Task: estimate the r2SCAN result for Mn2RuGe5 [P-4n2].
Answer: shear modulus 69 GPa and Young's modulus 167 GPa

Task: estimate the r2SCAN result for ScAsS [P4/nmm].
Answer: formation energy -1.5 eV/atom

Task: estimate the r²SCAN+U result for huebnerite WMnO4.
Answer: magnetic moment 0.0 μB/atom

As measured, TaGa3Ca3Si2O14 (P321) has a volume of 12.34 Å³/atom (293 K, diffraction).
Task: estimate the self-consistent phonons (a learned potential corrected by r²SCAN, on DFT's structure as the potential relaxed it when warm) result for TaGa3Ca3Si2O14 [No. 150] (temperature: 300).
Answer: lowest static frequency in the superlattice at 300 K by SCPH in a potential corrected to r2SCAN 45 cm⁻¹, static frequency of the softest mode that doubles the cell at 300 K by SCPH in a potential corrected to r2SCAN 48 cm⁻¹, static frequency of the lowest optical mode at Γ at 300 K by SCPH in a potential corrected to r2SCAN 64 cm⁻¹, static frequency of the lowest optical mode at Γ, if it's polar, at 300 K by SCPH in a potential corrected to r2SCAN 64 cm⁻¹, anharmonicity σ, with zero-point motion, at 300 K by SCPH in a potential corrected to r2SCAN 0.21 and volume at 300 K by SCPH in a potential corrected to r2SCAN 12.45 Å³ per atom

Task: estimate the r2SCAN result for Mg4TeSe3 [Pmn21].
Answer: density 3.42 g/cm³, energy above competing phases 8 meV/atom and cohesive energy 3.45 eV/atom

Task: estimate the r2SCAN result for Zr2Nb2Rh [I4/mmm].
Answer: formation energy -0.4 eV/atom

In the lab, Hg4SiS6 (Cc) shows a density of 6.67 g/cm³ (monoclinic).
Q: What does HSE06 give for Hg4SiS6 [No. 9]?
A: The computed least direct gap is 1.34 eV, the computed band gap with spin-orbit coupling is 1.30 eV, the density is 6.42 g/cm³ and the energy above competing phases is 11 meV/atom.

Q: What does r2SCAN give for Sn2Rh3 [No. 164]?
A: The bulk modulus is 161 GPa.

Task: estimate the r²SCAN+rVV10 result for SnCu2Tl2Te4 [No. 72].
Answer: volume 30 Å³/atom

Task: estimate the r²SCAN+rVV10 result for Al3AgAs2Te2 [No. 35].
Answer: bulk modulus 61 GPa

Task: estimate the LDA result for the (001) surface of Ti3Ru [Immm].
Answer: surface energy 2.6 J/m2

Q: What does RPBE give for a (100)-oriented ScDyTe surface [No. 129] (slab: large)?
A: The adsorption energy of O by RPBE is -3.53 eV.

Q: What does r2SCAN give for Ti3AlN2 MAX phase?
A: The shear modulus is 137 GPa and the Young's modulus is 332 GPa.

Task: estimate the r2SCAN result for CuTa2 [No. 140].
Answer: elongation of the equilibrium shape 1.01, flatness of the equilibrium shape 1, mean surface energy of the equilibrium shape 2.64 J/m², formation energy of a 5 nm particle 0.350 eV per atom and sphericity of the equilibrium shape 0.97

Task: estimate the r2SCAN result for Zn4CdSe4S [No. 44].
Answer: electronic permittivity by r2SCAN 6.26

Task: estimate the r2SCAN result for Mn3Ca2O8 [No. 12].
Answer: elongation of the equilibrium shape 1.19, flatness of the equilibrium shape 1.17, share of the equilibrium shape on its main form of face 39 %, mean surface energy of the equilibrium shape 1.13 J/m², formation energy of a 5 nm particle -2.417 eV per atom and sphericity of the equilibrium shape 0.92